* TaNbCN(112̄0) (space group R3m), slab thickness = 6.3 Å: DFT (PBE) density of states within about 0.2 eV of the Fermi level 0.563 states/eV per atom
* TaNbGa₆ (space group C2/m): r2SCAN meta-GGA density of states within about 0.4 eV of the Fermi level 0.177 states/eV per atom
* ZrSnS₄ (space group P2/m), free-standing 2D crystal, 1 ML: r2SCANh calculated band gap 1.14 eV
* Ti4Nb3Al9 (space group P4/mmm), neutral Al-on-Ti antisite (site 2 of 3), 32-atom cell, from the pure elements: r2SCAN meta-GGA defect formation energy 0.09 eV
* tetragonal WSi₂, point defect Ga(Si), site fraction 1/18: optB88-vdW density of states within about 0.4 eV of the Fermi level 0.170 states/eV per atom
* TaNbC₂(112̄0) (space group P6̄m2), slab thickness = 5.5 Å: DFT (PBEsol) mean distance to the nearest neighbour 2.074 Å, distance between the film's outermost nuclei 4.122 Å, shortest distance between two atoms 2.029 Å
* Hf₃Ge₂ (space group P4/mbm), point defect As(Ge), site fraction 1/12: LAK (remark: doubtful: it includes the strain energy of another functional's geometry) substitution energy -0.54 eV
* CrB-type SrSi (space group Cmcm), (100) surface, 7.2 Å film: PBE+D3(BJ) surface energy 1.15 J/m²
* η-carbide-type Zr₄Pd₂O, point defect N(O), site fraction 1/4: DFT (PBEsol) density of states within about 0.4 eV of the Fermi level 0.945 states/eV per atom
* Al₃PAs₂ (space group P3m1), point defect Va(As)⁰ (site 1 of 2), supercell of 54 atoms: r2SCAN+D4 largest spin moment on one atom 0.067 μB
* Ba₂ZrSnO₆ (space group P4/mmm): HSE06@PBE calculated widest gap near the Fermi level 3.977 eV, calculated gap between filled and empty levels 3.977 eV [observed: BaZr0.5Sn0.5O3 (alloy, Pm-3m): band gap = 4.2 eV (UV-vis diffuse reflectance at room temperature)]
* InScZnO₄ (space group R3m): SevenNet-0 (machine-learned potential) bulk modulus 146 GPa
* Ta₂WMoS₈ (space group Pmm2), point defect Va(Ta)⁰ (site 2 of 2), supercell of 24 atoms: DFT-LDA density of states within about 0.4 eV of the Fermi level 0.543 states/eV per atom
* c-Na₃SbS₄: DFT (PBE) static permittivity 18.4
* ScSb₃Se₂Te₄ (space group Pm): r2SCAN+rVV10 (remark: doubtful) mean electron mass 0.30 electron masses
* CdHgSe₂(112̄0) (space group P3m1), slab thickness = 8.7 Å: PW91 electron affinity 4.21 eV
* Rh2O3(II)-type In₂O₃(100), slab thickness = 4.0 Å: DFT (PBE) electron affinity 5.18 eV [observed: In2O3 (Ia-3): electron affinity = 4.5 eV]
* Zn₂SeTe(112̄0) (space group P3m1), slab thickness = 4.1 Å: HSE06@PBE calculated smallest direct gap 3.685 eV [observed: bulk ZnSe0.5Te0.5 (alloy, F-43m): band gap = 2.12 eV]
* HfWO4 (space group Pmmm), (010) surface, 17.1 Å film: r2SCAN meta-GGA (remark: doubtful: it includes the strain energy of another functional's geometry) surface energy 1.30 J/m²
* Sb4SeS3I4 (space group Pm): r2SCAN+rVV10 mean electron mass 0.36 electron masses
* PaBr₄(101) (space group I4₁/amd), slab thickness = 5.9 Å: DFT (PBEsol) work function 4.73 eV
* SrZn₂Sb₂(112̄0) (space group P3̄m1), slab thickness = 6.7 Å: DFT (PBEsol) surface energy 0.54 J/m²
* TiBi2AlO6 (space group R-3): MACE-MPA-0 (machine-learned potential) (remark: without LO-TO splitting) top optical phonon 607 cm⁻¹
* Au₆SnGe (space group Pmm2), point defect Pb(Sn), site fraction 1/4: PET-OMAD-S (machine-learned potential) (remark: doubtful: it relaxed to a cell whose proportions differ from the given one's by over 8%) substitution energy 0.60 eV
* Al₃Ga₃PN₅ (space group P1): SevenNet-l3i5 (machine-learned potential) energy of formation -0.73 eV per atom
* CoAuSi2 (space group Pmn21), (100) surface, 7.0 Å film: r2SCAN+rVV10 calculated band gap 0.00 eV
* beta-Si₃N₄, point defect C(N) (site 1 of 2), site fraction 1/16: revPBE net spin moment of the cell 1 μB, largest spin moment on one atom 0.544 μB
* TiTaC2 (space group R-3m), S substituting for C, 12.5% S: DFT (PBE) density of states within about 0.4 eV of the Fermi level 0.293 states/eV per atom
* CdZnS2 (space group R3m), (11-20) surface, 4.0 Å film: PBE+D3(BJ) ionization potential 6.16 eV
* Hf₂SnGeO₈ (space group Immm), point defect Ta(Hf), site fraction 1/6: r2SCAN meta-GGA lattice constant a 6.245 Å, lattice constant b 6.670 Å, lattice constant c 6.679 Å, mean distance from the doped site to its 6 nearest neighbours 2.014 Å, change in volume per atom 0.104 %
* MgZnO₂ (space group Pmn2₁), point defect N(O) (next to 1 Mg and 3 Zn), biaxial ε∥ = +1% on (001) ≡ {100}_tet, 25% N: DFT (PBE) (remark: doubtful: the moment doesn't fit the electron count, so bands are partly filled on this k-mesh) net spin moment of the cell 0.656 μB, largest spin moment on one atom 0.301 μB
* thortveitite-type Mg₂As₂O₇(110), slab thickness = 15.5 Å: DFT (PBE) (remark: doubtful: the cells may differ in a second way, such as a distortion that only some of them made, so their differences needn't come from the stated change) surface energy 0.42 J/m²